formula; symmetry; system; method; remark; result; experiment
ferroelectric lithium niobate; R3c, #161; +2.4% biaxial strain in the (10-10) plane, other dimensions held; DFT (PBEsol); -; mean electron mass 1.24 m_e; -
cubic CaPb3; Pm-3m, #221; -; vdW-DF-cx; -; computed band gap 0.00 eV; band gap 0 eV (L1_2, a metal, no gap)
hexagonal Co6ZrSiGe5; P-6m2, #187; -; rev-vdW-DF2; -; density of states within about 0.4 eV of the Fermi level 0.699 states/eV per atom; -
tetragonal W2Ti; I4/mmm, #139; -; SevenNet-0 (machine-learned potential); -; energy of formation -0.28 eV/atom; -
tetragonal ZrSiSe4; P-4m2, #115; at 2 GPa; DFT (PBEsol); -; "lattice constant a 4.384 Å; lattice constant c 6.768 Å; density 5.556 g/cm³; mean distance to the nearest neighbour 2.527 Å; shortest distance from Se to its first shell of neighbours 2.497 Å; longest distance from Se to its first shell of neighbours 2.557 Å"; -
In2SeS; -; sheet; AM05; -; lowest optical phonon at the zone centre (negative if imaginary) 39.38 cm⁻¹; -
trigonal ordered MgS0.75Te0.25; P3m1, #156; -; DFT (PBEsol); -; lowest optical phonon at the zone centre (negative if imaginary) 37.13 cm⁻¹; -
orthorhombic ordered Mg0.25Hg0.75S; Amm2, #38; -; PET-MAD-S 1.6 (machine-learned potential); -; volume 25.3 Å³/atom; -
LuGa3; Pm-3m; +3% uniaxial strain along [111]; PET-OMat-S (machine-learned potential); -; "energy relative to the unstrained cell 4.269 meV/atom; uniaxial stress, positive in tension 2.353 GPa"; -
rhombohedral La2PtPdBi2; R3m, #160; -; DFT (PBE); -; lowest optical phonon at the zone centre (negative if imaginary) 56.50 cm⁻¹; -
tetragonal niobium pentoxide (Nb2O5); I4/mmm, #139; -; WC; -; computed band gap 1.00 eV; Nb2O5 (Pbam): band gap 3.35 eV (powder, diffuse reflectance)
Cs2PbSnI6; P4/m; at 2 GPa; DFT-LDA; doubtful: the gap is so narrow that the bands may be inverted; hole mass (harmonic mean over directions) 0.059 m_e; -
hexagonal MoReTe4; P-6m2, #187; -; rev-vdW-DF2; -; volume 25.5 Å³/atom; -
orthorhombic Cr3TlB4; Pmmm, #47; -; PET-OMat-S (machine-learned potential); -; volume 10.3 Å³/atom; -
cubic SnTe2O6; Pa-3, #205; -; HSE06@PBE; -; computed band gap 5.26 eV; -
rock-salt hafnium nitride; -; -; vdW-DF-cx; -; volume 11.5 Å³/atom; volume 11.53 Å³/atom (diffraction)
orthorhombic Ag5PS4I2; Amm2, #38; +2% biaxial strain in the (001) plane, other dimensions held; r2SCAN+D3(BJ); -; computed band gap 1.39 eV; -
cubic In2AuSb; F-43m, #216; -; DFT (PBEsol); -; volume 23.5 Å³/atom; -
HfNbV2O8; P2/m; -; CHGNet 0.3.0 (machine-learned potential); without LO-TO splitting; top optical phonon 690 cm-1; -
rock-salt niobium carbide; -; -; DFT-LDA; -; "density of states within about 0.2 eV of the Fermi level 0.353 states/eV per atom; mean Fermi velocity 8.300 10⁵ m/s"; -
tetragonal Sr2TiRuO6; I4/m, #87; -3.6% biaxial strain in the (100) plane; optB88-vdW; -; "density of states within about 0.2 eV of the Fermi level 0.395 states/eV per atom; spin polarisation near the Fermi level -21.10 %; largest spin moment on one atom 0.972 μB"; -
rhombohedral MoNbN2; R-3m, #166; -; PW91; -; computed band gap 0.00 eV; -
α-manganese sulfate; -; +0.75% biaxial strain in the (100) plane; PET-OMat-S+D3(BJ) (machine-learned potential); -; volume 12.3 Å³/atom; unstrained MnSO4 (Cmcm): volume 12.09 Å³/atom (diffraction)
Li4NbO4; I4/m; -; revTPSS; doubtful; density of states within about 0.2 eV of the Fermi level 0.028 states/eV per atom; -